Calculated properties

In experiments on MoSe2 (P63/mmc), the bulk modulus is 45.7 GPa (2H, high-pressure X-ray diffraction). We ran OFR2 on 2H-MoSe2 in P63/mmc and found that its bulk elastic modulus is 40 GPa. In the lab, RuO2 (P42/mnm) shows a volume of 10.45 Å³/atom (diffraction). When rutile-type ruthenium(IV) oxide is calculated with DFT (PBEsol), the volume per atom is 10.3 Å³ per atom. Measurements on PbTe (Fm-3m) find a refractive index of 5.67 (n_infinity, electronic long-wavelength limit). We ran r2SCAN meta-GGA on rock-salt lead(II) telluride in Fm3̄m (crystal structure from r2SCAN with D4 dispersion) (remark: of the electrons alone, at long wavelengths) and found that its refractive index is 4.82 and its refractive index anisotropy (Δn) is 0.000. In the lab, BeBr2 (Ibam) shows a = 5.569, b = 10.405, c = 5.543 Å (diffraction, on the paper's own axes). We ran SCAN on SiS2-type beryllium bromide and found that its cell length a is 5.692 angstrom, its unit cell dimension b is 10.592 angstrom and its cell parameter along the c axis is 5.545 angstrom. When Sn4As3 in R-3m is calculated with DFT-LDA, the ΔE_f is -0.09 eV per atom. In the lab, TiFe (Pm-3m) shows a = 2.976 Å (superlattice lines not definitely detectable, X-ray diffraction). When TiFe in Pm3̄m is calculated with r2SCAN+rVV10, the cell length a is 2.930 angstrom. In the lab, CdGeAs2 (I-42d) shows a longitudinal speed of sound of 3.78 km/s and a Debye temperature of 241 K (calorimetric, specific heat). We ran vdW-DF2 on chalcopyrite cadmium germanium arsenide and found that its longitudinal elastic wave velocity is 3.81 km s⁻¹, its shear sound velocity is 2.13 km s⁻¹ and its Θ_D is 228 K. Measurements on LiCoO2 (R-3m) find a formation enthalpy of -679.6 kJ/mol (powder, 300 K). When HT-LCO is calculated with DFT (PBE), the ΔE_f is -1.49 eV per atom. We ran B3LYP on InI (indium(I) iodide) in Cmcm (remark: it relaxed far from the starting structure) and found that its calculated minimum direct band gap is 3.42 eV. When GdN (Fm-3m) is measured, the volume is 15.62 Å³/atom (diffraction). We ran B3LYP on GdN in Fm-3m and found that its volume per atom is 15.8 Å³ per atom. Measurements on CoSb2O6 (P42/mnm) find a = 4.64, c = 9.25 Å (trirutile). When trirutile cobalt antimonate is calculated with vdW-DF-cx, the cell length a is 4.670 angstrom and the cell parameter along the c axis is 9.421 angstrom. As measured, KBr (Fm-3m) has a highest zone-centre phonon of 115 cm⁻¹ (film, far-infrared transmission). When rock-salt potassium bromide in Fm3̄m is calculated with revPBE+D3 (remark: without LO-TO splitting), the highest phonon wavenumber at q = 0 (without LO–TO splitting) is 114 cm-1. We ran r2SCAN+rVV10 on Cs₂SnP₂Se₆ in P2₁/c and found that its cohesive energy per atom is 3.29 eV per atom. Experiment gives NaAlGe (P4/nmm) a = 4.163, c = 7.415 Å (anti-PbFCl type, tetragonal, XRD). We ran RPBE on NaAlGe in P4/nmm and found that its cell length a is 4.227 angstrom and its cell parameter along the c axis is 7.548 angstrom. When RuP2 (Pnnm) is measured, the optical gap is 1.0 eV (ceramic, 298 K, approximate, sintered, diffuse reflectance). We ran an optimally tuned hybrid with spin-orbit coupling on marcasite-type RuP2 in Pnnm (on the r2SCAN structure) and found that its calculated electronic band gap is 0.79 eV. In the lab, Y (P63/mmc) shows a = 3.646, c = 5.731 Å (hcp). When hcp Y in P63/mmc is calculated with rev-vdW-DF2, the cell length a is 3.619 angstrom and the cell parameter along the c axis is 5.616 angstrom. We ran r2SCAN+rVV10 on Bi₂MnTe₄ (manganese bismuth telluride) in R3̄m and found that its elastic stiffness coefficient c33 is 37.8 GPa, its elastic stiffness coefficient c44 is 18.4 GPa and its elastic stiffness coefficient c66 is 23.8 GPa. When anglesite (PbSO4) in Pnma is calculated with PBE0, the calculated electronic band gap is 6.32 eV. Measurements on SmPO4 (P21/c) find b = 6.888 Å (diffraction, on the paper's own axes). When SmPO₄ (samarium orthophosphate) in P2₁/c is calculated with r2SCAN+D3, the cell length a is 6.332 angstrom, the unit cell dimension b is 6.875 angstrom, the cell parameter along the c axis is 8.027 angstrom and the β angle is 126.20 deg. We ran revPBE on tetragonal Na3SbS4 in P-421c and found that its highest Γ phonon frequency (with NAC) is 378 cm-1. In the lab, La2O3 (Ia-3) shows a volume of 18.62 Å³/atom (diffraction). When cubic lanthana is calculated with LAK, the volume per atom is 18.9 Å³ per atom. Experiment gives RuSe2 (Pa-3) a formation enthalpy of -162.1 kJ/mol (298.15 K, static decomposition pressures). When pyrite-type ruthenium diselenide is calculated with OFR2, the ΔE_f is -0.51 eV per atom. Measurements on BaCrO4 (Pnma) find a formation enthalpy of -1428 kJ/mol (298 K). When barite-type barium chromate is calculated with revPBE, the ΔE_f is -2.33 eV per atom. When PbAlO(BO3) in Pnma is calculated with rVV10, the calculated electronic band gap is 2.65 eV.